{"compound": "ordered PtS1.5Se0.5", "system": "neutral S_Se in a sheet, 36-atom cell", "method": "HSEsol", "calculated widest band gap in the vicinity of the Fermi level [eV]": 2.414, "calculated ε(lowest unoccupied) − ε(highest occupied) [eV]": 2.414}
{"compound": "Cu2ZnSiS2Te2", "space_group": "Fmm2, orthorhombic", "method": "HSE", "calculated widest band gap in the vicinity of the Fermi level [eV]": 1.004, "calculated ε(lowest unoccupied) − ε(highest occupied) [eV]": 1.004}
{"compound": "RaCo2F6", "space_group": "P-31m, trigonal", "method": "HSE", "remark": "doubtful", "calculated widest band gap in the vicinity of the Fermi level [eV]": 5.044}
{"compound": "SrPbSe2", "space_group": "P4/mmm, tetragonal", "system": "Bi_Pb, 1 in 8", "method": "DFT-LDA", "remark": "doubtful", "calculated widest band gap in the vicinity of the Fermi level [eV]": 0.654}
{"compound": "YSeF", "space_group": "P63/mmc", "method": "GGA-PBEsol", "calculated widest band gap in the vicinity of the Fermi level [eV]": 1.658, "calculated ε(lowest unoccupied) − ε(highest occupied) [eV]": 1.658}
{"compound": "Cu2ZnI4", "space_group": "I-42m", "system": "Cd substituting for Cu, 1 in 10", "experiment": "Cu2ZnI4 (I-42m): band gap = 3.1 eV (film, optical absorption)", "method": "DD-RSH-CAM", "calculated widest band gap in the vicinity of the Fermi level [eV]": 2.259, "calculated ε(lowest unoccupied) − ε(highest occupied) [eV]": 1.227, "total magnetic moment per cell [μB]": 1, "largest single-site spin moment (m_max) [μB]": 0.385}
{"compound": "AlVO4", "space_group": "Pnc2", "system": "N substituting for O (next to 2 Al and 1 V), 1 in 16", "method": "HSE", "calculated widest band gap in the vicinity of the Fermi level [eV]": 2.602, "calculated ε(lowest unoccupied) − ε(highest occupied) [eV]": 2.602, "total magnetic moment per cell [μB]": 1, "largest single-site spin moment (m_max) [μB]": 0.691}
{"compound": "ferroelectric LiTaO3", "space_group": "R3c", "system": "Bi substituting for Li, 12.5% Bi", "experiment": "undoped LiTaO3 (R3c): band gap = 4.5 eV (UV absorption edge)", "method": "GGA-PBEsol", "remark": "doubtful: the moment doesn't fit the electron count, so bands are partly filled on this k-mesh", "calculated widest band gap in the vicinity of the Fermi level [eV]": 3.003, "calculated ε(lowest unoccupied) − ε(highest occupied) [eV]": 0.000}